Benchmark for Ag3AsO4 (P-43n)

Band gap
- calculated, PBEsol: 0.00 eV
- calculated, WC: 0.00 eV
- calculated, HSE06: 1.25 eV
- calculated, PBEsol+D3(BJ): 0.00 eV
- calculated, r²SCAN-L: 0.00 eV
- calculated, revTPSS: 0.00 eV
- calculated, SCAN: 0.00 eV
- calculated, LDA: 0.00 eV
- calculated, r2SCAN: 0.07 eV
- calculated, PBE: 0.00 eV
- calculated, HISS: 2.10 eV
- calculated, SG4: 0.00 eV
- calculated, mBEEF: 0.24 eV
- calculated, M06-SX: 1.55 eV
- experiment: 1.55 eV (powder, diffuse reflectance)
- experiment: 1.6 eV (powder)

Lattice constant a
- calculated, r2SCAN: 6.144 Å
- calculated, PBEsol: 6.091 Å
- calculated, PBE: 6.231 Å
- experiment: 6.12 Å (cubic (H2_1))
- experiment: 6.132 Å (H2_1, 90 K, diffraction)

Volume
- calculated, HISS: 14.59 Å³/atom
- calculated, LDA: 13.61 Å³/atom
- calculated, PBE: 15.13 Å³/atom
- calculated, PET-MAD-S 1.6 (machine-learned potential): 14.52 Å³/atom
- calculated, MACE-MPA-0 (machine-learned potential): 15.3 Å³/atom
- calculated, SG4: 14.22 Å³/atom
- calculated, TPSS: 14.69 Å³/atom
- calculated, revTPSS: 14.47 Å³/atom
- calculated, SevenNet-0 (machine-learned potential): 15.24 Å³/atom
- calculated, mBEEF: 15.19 Å³/atom
- calculated, PET-OMAD-S (machine-learned potential): 14.23 Å³/atom
- calculated, r2SCAN: 14.47 Å³/atom
- calculated, PBEsol: 14.14 Å³/atom
- calculated, HSE06: 14.82 Å³/atom
- experiment: 14.31 Å³/atom (diffraction)

Formation energy
- calculated, mBEEF: -0.817 eV/atom
- calculated, HSE06: -0.675 eV/atom
- calculated, SevenNet-0 (machine-learned potential): -0.657 eV/atom
- calculated, r2SCAN: -0.748 eV/atom
- calculated, PBE: -0.625 eV/atom
- calculated, TPSS: -0.565 eV/atom
- calculated, PBEsol: -0.596 eV/atom
- calculated, LDA: -0.789 eV/atom
- calculated, MACE-MPA-0 (machine-learned potential): -0.755 eV/atom
- calculated, SevenNet-l3i5 (machine-learned potential): -0.624 eV/atom
- experiment: -634 kJ/mol, or -0.8214 eV/atom (formation enthalpy, powder, 298 K, tabulated standard enthalpy)
- experiment: -634 kJ/mol, or -0.821 eV per atom (formation enthalpy, at 298 K)
- experiment: -634.6 kJ/mol, or -0.82215 eV/atom (formation enthalpy)

Density
- calculated, PBEsol: 6.786 g/cm³
- calculated, PBE: 6.316 g/cm³
- calculated, r2SCAN: 6.638 g/cm³
- calculated, HSE06: 6.47 g/cm³
- experiment: 6.66 g/cm³ (298 K)